crystal; space group; case; measured; functional; remark; result
YInN2; P3m1; -; -; DFT (LDA); -; "shear modulus (Hill average) 33.38 GPa; Young's modulus (Hill average) 91.22 GPa; elastic constant C11 203.9 GPa; elastic constant C12 118.8 GPa; elastic constant C13 108.2 GPa"
GeSi2O6; C222; (001)-plane biaxial strain: -1.2%; -; HSE06@PBE; -; calculated smallest direct gap 6.579 eV
Th3Al2; P4/mbm; (001)-plane biaxial strain: -1.5%; -; DFT-r2SCAN; -; strain normal to the (001) plane 2.212 %
wurtzite BeO; P63mc; -0.8% uniaxial strain along [0001]; unstrained BeO (P63mc): static permittivity 6.9 (ceramic, 97% BeO); DFT-PBEsol; -; static dielectric constant 7.0
ordered Ga0.875Al0.125P; P-4m2; using the Ga7AlAs8 cell parameters; -; DFT-PBEsol; -; "mean distance to the nearest neighbour 2.451 Å; mean distance from the P site to its 4 nearest neighbours 2.451 Å"
Hf2ZrSnO8; P1; +0.8% uniaxial strain along [001]; -; DFT-r2SCAN; doubtful; hole mass (harmonic mean over directions) 2.742 m_e
Li4GeSiSe6; Cm; -; -; HSEsol; -; calculated band gap 2.41 eV
ZrNb3C4; R-3m; (0001)-plane biaxial strain: +2%; -; DFT-PBEsol; -; strain normal to the (0001) plane -1.377 %
Ge2Si; P-3m1; -; -; GFN1-xTB (tight binding); -; volume 23.6 Å³/atom
cadmium fluoride (CdF2); P4_2/mnm; -; CdF2 (Fm-3m): density 6.33 g/cm³ (298 K); PBE+D3(BJ); -; "density 5.309 g/cm³; lattice constant a 5.144 Å"
HfMo2N3; P6_3/mmc; +3% biaxial strain in (11-20), no Poisson relaxation; -; r2SCAN+rVV10; -; calculated band gap 0.00 eV
P-gold(I) bromide; -; -; volume 28.02 Å³/atom (diffraction); r2SCAN+D3(BJ); -; volume 27.5 Å³/atom
CuCd2GaS4; I-42m; -; -; DFT-PBE; -; "elastic constant C13 53.18 GPa; elastic constant C33 86.47 GPa; elastic constant C44 32.24 GPa; Poisson's ratio (Hill average) 0.330; longitudinal speed of sound in a polycrystal 4.564 km/s; transverse speed of sound in a polycrystal 2.299 km/s"
KCaHfNbO6; F-43m; -; -; DFT-PBEsol; -; "lattice constant a 8.061 Å; density 5.663 g/cm³; mean distance to the nearest neighbour 2.158 Å"
HfNi4Sn; F-43m; -; -; rev-vdW-DF2; doubtful: it includes the strain energy of another functional's geometry; formation energy -0.40 eV/atom
ordered In0.5Ga0.5As0.5Sb0.5; Pmm2; (010)-plane biaxial strain: +1.5%; -; DFT-r2SCAN; -; volume 29.3 Å³/atom